Simulation summary

r²SCAN predicts that LaTiO$_2$Se (P4/mmm) has a density of states within about 0.2 eV of the Fermi energy of 0.374 states/eV per atom.

HSE06@PBE predicts that a sheet of GeS2 has a calculated bandgap of 2.6 eV.

r2SCAN+D3(BJ) gives SnSSe (P$\bar{3}$m1) a volume of 25 Å3/atom.

PET-OMat-S (machine-learned potential) predicts that Au$_2$CuInSn$_4$ (P2/m) has an arithmetic mean of the Voigt and Reuss shear moduli of 9.73 GPa, an aggregate Young's modulus Y (VRH) of 27.49 GPa, a Poisson's ratio (Hill) of 0.412, a longitudinal acoustic velocity (polycrystalline average) of 2.699 km/s, an isotropic aggregate V$_S$ of 1.043 km/s and a Debye temperature from elastic wave velocities of 121.6 K.

GGA-PBEsol predicts that CuAu-I ordered InGaAs$_2$ (at 1.5 GPa) has a volumetric strain of -2.276 %.

rev-vdW-DF2 gives TaMoSe$_4$ (Pm) a formation energy of -0.7 eV atom⁻¹.

MACE-MPA-0 (machine-learned potential) gives alpha-WSi$_2$ (uniaxial strain ε = -3% along [100]) (remark: without LO-TO splitting) a highest Γ-point phonon frequency of 414 1/cm. Experiment gives WSi2 (I4/mmm) a highest zone-centre phonon of 450 cm⁻¹ (film, Raman scattering).

GGA-PBE gives Mn$_2$AuIn (P4/mmm) (-1% equibiaxial strain in (110)) an ε$_{zz}$ (z normal to the (110) plane) of 0.574 %.

GGA-PBEsol predicts that Co$_5$Pd (P$\bar{3}$m1) (uniaxial strain ε = -2.4% along [1$\bar{1}$00]) has a density of states within about 0.4 eV of the Fermi energy of 0.964 states/eV per atom, a DOS spin polarization near E$_F$ of -50.55 %, a highest spin magnetic moment among all atomic sites of 1.796 μB, a strain energy E$_s$ of 6.170 meV/atom and a uniaxial tensile stress (negative in compression) of -7.433 GPa.

r²SCAN predicts that Sb$_2$B$_3$N$_5$ (R3m) has a density of states within about 0.2 eV of the Fermi energy of 0.267 states/eV per atom.

LAK predicts that SnSiC$_2$ (R3m) has an electron effective mass of 0.32 m0.

GGA-PBEsol predicts that Mo$_2$NbW$_2$C$_5$ (R$\bar{3}$m) (at 10 GPa) has a density of states within about 0.2 eV of the Fermi energy of 0.508 states/eV per atom.

GGA-PBE predicts that L10 NiAu (magnetic moments reversed on every other (001) plane) has a theoretical density of 14.81 g cm⁻³ and a nearest-neighbor distance averaged over all atoms of 2.651 angstrom.

SevenNet-0 (machine-learned potential) gives Cs$_2$Ge$_2$Cl$_3$Br$_3$ (Cm) a lowest zone-center optical phonon frequency (negative if imaginary) of 10.18 1/cm.

PET-OMat-S (machine-learned potential) predicts that MoZrS$_4$ (Cmmm) has a formation energy of -0.9 eV atom⁻¹.

GGA-PBE predicts that Hf$_2$ZrTiO$_8$ (Pmm2) (at 15 GPa) (remark: doubtful: the differences between the cells may be largely numerical noise or rounding) has a hole effective mass (harmonic mean over directions) of 1.238 m0.